DFT results

Q: What does MEAM (force field) give for Ag (Fm-3m, #225) (at 3 GPa)?
A: The volume is 16.5 Å³ per atom.
When Ag (Fm-3m) at ambient pressure is measured, the volume is 17.06 Å³/atom (diffraction).

Task: estimate the PET-OMat-S (machine-learned potential) result for δ-H2Nb.
Answer: volume 8.0 Å³ per atom
Experimentally, H2Nb (Fm-3m) has a volume of 7.92 Å³/atom (diffraction).